C6H12N4OS (P-1): theory against experiment

### Volume
| source | value | notes |
|---|---|---|
| lab | 9.28 Å³/atom | 100 K, diffraction |
| r²SCAN+rVV10 | 8.85 Å³/atom | calculated |